{"compound": "Re3Ir", "space_group": "Pm-3m", "method": "DFT-PBEsol", "density of states within about 0.2 eV of the Fermi energy [states/eV per atom]": 0.734, "Fermi velocity averaged over the Fermi surface [10⁵ m/s]": 5.525, "shear modulus (VRH average) [GPa]": 224.0, "Young's modulus (Voigt–Reuss–Hill average) [GPa]": 567.8, "c11 [GPa]": 605.9, "c12 [GPa]": 306.9}
{"compound": "ZnCu2SiSSe3", "space_group": "Cc, monoclinic", "method": "DFT-PBEsol", "enthalpy of formation [eV atom⁻¹]": -0.43}
{"compound": "Co7Sn intermetallic", "space_group": "Fm-3m, cubic", "method": "DFT (r2SCAN)", "density of states within about 0.2 eV of the Fermi energy [states/eV per atom]": 0.655, "degree of spin polarisation around E_F [%]": -45.46, "largest single-site spin moment (m_max) [μ_B]": 1.873}
{"compound": "strontium calcium oxide (SrCaO2)", "space_group": "P-3m1, trigonal", "system": "ordered P-3m1 structure with 12% unlike-atom pairs", "method": "rigid-ion Morse (force field)", "energy relative to the P-3m1 ordering with 25% unlike pairs [meV per atom]": -0.056}
{"compound": "niobium selenide (Nb5Se2)", "space_group": "I4/mmm, tetragonal", "method": "rVV10", "density of states within about 0.2 eV of the Fermi energy [states/eV per atom]": 0.806, "shear modulus (VRH average) [GPa]": 26.09, "Young's modulus (Voigt–Reuss–Hill average) [GPa]": 70.66, "c11 [GPa]": 219.7, "c12 [GPa]": 97.13, "c13 [GPa]": 32.96}
{"compound": "monoclinic TaInO4", "system": "(001) biaxial strain, ε = +0.5%", "method": "hybrid DFT (HSE06)", "a [Å]": 4.864, "b-axis lattice constant [Å]": 5.833, "unit-cell edge length c [Å]": 5.145, "density [g cm⁻³]": 8.188, "mean nearest-neighbour distance [Å]": 1.963, "shortest O–neighbor distance in the first coordination shell [Å]": 1.892, "expt.": "TaInO4 (wolframite, P2/c): a = 4.826, b = 5.775, c = 5.155 Å (powder XRD, on the paper's own axes)"}
{"compound": "AuPbBi intermetallic", "space_group": "F-43m, cubic", "method": "DFT (r2SCAN)", "density of states within about 0.2 eV of the Fermi energy [states/eV per atom]": 0.361}
{"compound": "Si7C", "space_group": "Pm, monoclinic", "system": "10 GPa", "method": "hybrid DFT (HSE06)", "calculated band gap E_g [eV]": 0.00}
{"compound": "Zr3Mo13 intermetallic", "space_group": "Amm2, orthorhombic", "method": "PET-MAD-S 1.6 (machine-learned potential)", "remark": "without LO-TO splitting", "top zone-centre optical mode [cm⁻¹]": 255}
{"compound": "RuPtCuAl3 intermetallic", "space_group": "Cmmm, orthorhombic", "method": "DFT-PBEsol", "calculated band gap E_g [eV]": 0.00}
{"compound": "Hf4TiNbN6", "space_group": "P3m1", "system": "+3.6% shear strain between [0001] and [1-100]", "method": "DFT-PBEsol", "density of states within about 0.4 eV of the Fermi energy [states/eV per atom]": 0.334, "strain energy per atom [meV per atom]": 10.07, "stress in shear [GPa]": 8.271}
{"compound": "magnesium gallium oxide (Mg3Ga2O6)", "space_group": "R3m, rhombohedral", "method": "hybrid DFT (HSE06)", "enthalpy of formation [eV atom⁻¹]": -2.33}
{"compound": "calcium vanadium oxide (CaV2O6)", "space_group": "P-31m, trigonal", "method": "DFT-PBEsol", "calculated E_g^dir [eV]": 1.931}
{"compound": "Ir3Pt5", "space_group": "P4/mmm", "method": "r2SCAN-L", "remark": "doubtful", "density of states within about 0.2 eV of the Fermi energy [states/eV per atom]": 1.690}
{"compound": "barium yttrium zirconium oxide (Ba2YZrO6)", "space_group": "C2/m, monoclinic", "system": "(010) biaxial strain, ε = +1.5%", "method": "DFT-PBEsol", "density of states within about 0.2 eV of the Fermi energy [states/eV per atom]": 1.030, "strain energy per atom [meV per atom]": 4.527, "average in-plane stress (σ_xx + σ_yy)/2 (tensile > 0) [GPa]": 3.296}
{"compound": "indium gallium antimonide (In5Ga2Sb7)", "space_group": "R3m, rhombohedral", "method": "SG4", "c44 [GPa]": 18.75, "Poisson's ratio (Hill)": 0.301, "H_V (empirical estimate) [GPa]": 3.107, "longitudinal sound speed in the polycrystalline material [km/s]": 3.572, "v_t (polycrystal) [km/s]": 1.907, "Debye temperature Θ_D from the average sound velocity [K]": 198.1}
{"compound": "Pt2SrSiGe", "space_group": "I4mm, tetragonal", "method": "MACE-MPA-0 (machine-learned potential)", "B_0 [GPa]": 75}
{"compound": "potassium iron sulfide (KFe2S2)", "space_group": "I4/mmm, tetragonal", "method": "DFT (r2SCAN)", "enthalpy of formation [eV atom⁻¹]": -0.59}
{"compound": "hexagonal FeGe", "space_group": "P6/mmm, hexagonal", "method": "DFT-PBEsol", "V/N [Å^3/atom]": 13.9, "expt.": "FeGe (P213): volume 12.89 Å³/atom (diffraction)"}
{"compound": "CuCrO2", "space_group": "P63/mmc", "system": "+1.5% biaxial strain in the (0001) plane", "method": "hybrid DFT (HSE06)", "magnetization M [μ_B/atom]": 0.75}
{"compound": "silver zinc telluride (AgZnTe2)", "space_group": "Fdd2, orthorhombic", "method": "hybrid DFT (HSE06)", "density of states within about 0.4 eV of the Fermi energy [states/eV per atom]": 0.492}
{"compound": "MgZrAg intermetallic", "space_group": "P4/nmm, tetragonal", "method": "PET-OMat-S (machine-learned potential)", "c44 [GPa]": 46.12, "Poisson's ratio (Hill)": 0.284, "longitudinal sound speed in the polycrystalline material [km/s]": 4.258, "v_t (polycrystal) [km/s]": 2.339, "Debye temperature Θ_D from the average sound velocity [K]": 282.5}
{"compound": "CaAgPb2", "space_group": "P4/nmm", "method": "hybrid DFT (HSE06)", "lowest zone-center optical phonon frequency (negative if imaginary) [cm⁻¹]": 16.33}
{"compound": "GaSb2Se", "space_group": "C2/m, monoclinic", "system": "initial symmetry C2/m", "method": "DFT-PBEsol", "smallest separation between any gallium atom and another atom [Å]": 2.495}
{"compound": "mercury zinc sulfide (HgZn3S4)", "space_group": "P3m1, trigonal", "system": "(0001) biaxial strain, ε = -1%", "method": "DFT (r2SCAN)", "calculated E_g^dir [eV]": 1.243}
{"compound": "L21 InAg2Gd", "system": "+4.5% shear deformation between [110] and [001]", "method": "hybrid DFT (HSE06)", "magnetization M [μ_B/atom]": 1.79}
{"compound": "ScPd4ZnGa2", "space_group": "P4/mmm", "system": "P4/mmm order with 67% unlike pairs", "method": "DFT-PBEsol", "density of states within about 0.4 eV of the Fermi energy [states/eV per atom]": 0.415, "energy relative to the P4/mmm ordering with 100% unlike pairs [meV per atom]": 2.628}
{"compound": "Sc4Ni3In intermetallic", "space_group": "R-3m, rhombohedral", "method": "PET-OMat-S (machine-learned potential)", "lowest zone-center optical phonon frequency (negative if imaginary) [cm⁻¹]": 37.24}
{"compound": "Ga2Al2N3P", "space_group": "Cm", "system": "-2% uniaxial strain along [001]", "method": "DFT (r2SCAN)", "distance from N to its farthest first-shell neighbor [Å]": 2.111, "mean lateral strain ε_lat [%]": 0.453}
{"compound": "CaIn3 intermetallic", "space_group": "Pm-3m, cubic", "method": "DFT (r2SCAN)", "density [g cm⁻³]": 6.189, "mean nearest-neighbour distance [Å]": 3.316, "a [Å]": 4.690, "average distance from the In site to its 12 nearest neighbors [Å]": 3.316}
{"compound": "RhCu7 intermetallic", "space_group": "Fm-3m, cubic", "system": "(001) biaxial strain, ε = -2%", "method": "DFT (r2SCAN)", "V/N [Å^3/atom]": 11.7}
{"compound": "PbB2ZrO6", "space_group": "R-3", "system": "at 8 GPa", "method": "hybrid DFT (HSE06)", "calculated E_g^dir [eV]": 5.478}